Simulation summary

Q: What does DFT (PBEsol) give for MnTe (Cmc21, No. 36)?
A: The θ_D from the mean sound velocity is 143.0 K.
Experiment gives MnTe (hexagonal, P63/mmc) a Debye temperature of 160 K.

Q: What does DFT (PBE) give for CdHgZnS3 (P3m1)?
A: The θ_D from the mean sound velocity is 219.6 K.

Q: What does SevenNet-l3i5 (machine-learned potential) give for HfMo2N3 (P63/mmc, No. 194)?
A: The θ_D from the mean sound velocity is 446.2 K.

Q: What does DFT (PBE) give for PdAl2 (Fm-3m)?
A: The θ_D from the mean sound velocity is 331.8 K.

Q: What does DFT (PBE) give for GaAlAsSb (R3m, No. 160)?
A: The θ_D from the mean sound velocity is 300.7 K.

Task: estimate the DFT (PBEsol) result for YAlO3 (P3m1, No. 156).
Answer: θ_D from the mean sound velocity 416.1 K

Q: What does DFT-LDA give for Cu2InGaO4 (P2/m, No. 10)?
A: The θ_D from the mean sound velocity is 406.9 K.

Task: estimate the DFT (PBEsol) result for TaSiC2 (R3m, No. 160).
Answer: θ_D from the mean sound velocity 494.3 K

Task: estimate the DFT-LDA result for InGaN2 (P3m1, No. 156).
Answer: θ_D from the mean sound velocity 458.8 K

Task: estimate the DFT (PBE) result for WC-type TaC (P-6m2).
Answer: θ_D from the mean sound velocity 461.9 K
Measurements on TaC (Fm-3m) find a Debye temperature of 573 K (from elastic constants, per gram-atom of alloy).

Q: What does DFT (PBEsol) give for CuO (P63mc)?
A: The θ_D from the mean sound velocity is 276.2 K.
In the lab, CuO (C2/c) shows a Debye temperature of 390 K (calorimetric, low-temperature heat capacity).

Q: What does DFT (PBE) give for Na6ZnGa2 (R-3m, No. 166)?
A: The θ_D from the mean sound velocity is 192.9 K.

Task: estimate the WC result for MgGeAs2 (I-42d, No. 122).
Answer: θ_D from the mean sound velocity 274.6 K

Task: estimate the DFT (PBEsol) result for Mg2GeSiO6 (R3, No. 146).
Answer: θ_D from the mean sound velocity 788.6 K

Q: What does DFT (PBE) give for Li2NiH4 (I4/mmm, No. 139)?
A: The θ_D from the mean sound velocity is 421.4 K.

Task: estimate the GFN1-xTB (tight binding) result for 4H-SiC (P63mc before relaxation).
Answer: θ_D from the mean sound velocity 994.6 K
Measurements on it find a Debye temperature of 1300 K (4H, 300 K).

Task: estimate the DFT (PBEsol) result for ZrTiCN (P4/mmm, No. 123).
Answer: θ_D from the mean sound velocity 806.7 K

Task: estimate the DFT (PBEsol) result for InScO3 (R3m).
Answer: θ_D from the mean sound velocity 467.9 K

Task: estimate the DFT (PBE) result for Si (Ia-3) (remark: doubtful).
Answer: θ_D from the mean sound velocity 635.7 K
Experimentally, it has a Debye temperature of 517 K (polycrystal, calorimetric, low-temperature heat capacity).

Task: estimate the PET-MAD-S 1.6 (machine-learned potential) result for GeSi9 (Cm, No. 8).
Answer: θ_D from the mean sound velocity 547.2 K

Q: What does PET-OMat-S (machine-learned potential) give for NbP (Fm-3m)?
A: The θ_D from the mean sound velocity is 465.5 K.

Task: estimate the DFT (PBEsol) result for W2MoO9 (Cmmm, No. 65).
Answer: θ_D from the mean sound velocity 601.4 K

Q: What does DFT (PBEsol) give for ZnHfO3 (R3c, No. 161)?
A: The θ_D from the mean sound velocity is 452.3 K.

Task: estimate the DFT (PBEsol) result for C15 HfZn2.
Answer: θ_D from the mean sound velocity 324.4 K
In the lab, it shows a Debye temperature of 289 K (cubic Laves, MgCu2 type, calorimetric, low-temperature heat capacity).

Q: What does PET-MAD-S 1.6+D3(BJ) (machine-learned potential) give for Al4PAs2Sb (Cm, No. 8)?
A: The θ_D from the mean sound velocity is 372.0 K.

Q: What does DFT (PBE) give for TaVW2 (P2/m, No. 10)?
A: The θ_D from the mean sound velocity is 291.7 K.

Q: What does DFT (r2SCAN) give for FeCo3 (Pm-3m, No. 221)?
A: The θ_D from the mean sound velocity is 421.4 K.

Q: What does PET-OMat-S (machine-learned potential) give for InAl2As3 (Cmc21, No. 36)?
A: The θ_D from the mean sound velocity is 314.1 K.

Q: What does DFT (PBE) give for Pd3Fe (Pm-3m) (on the lattice of Ni3Fe)?
A: The θ_D from the mean sound velocity is 516.9 K.

Task: estimate the DFT (PBEsol) result for NbRu (P4/mmm).
Answer: θ_D from the mean sound velocity 318.5 K

Q: What does DFT (PBE) give for CsNaI2 (P-3m1, No. 164)?
A: The θ_D from the mean sound velocity is 107.6 K.

Task: estimate the PET-MAD-S 1.6+D3(BJ) (machine-learned potential) result for In3Al4P5As2 (Cm, No. 8).
Answer: θ_D from the mean sound velocity 362.4 K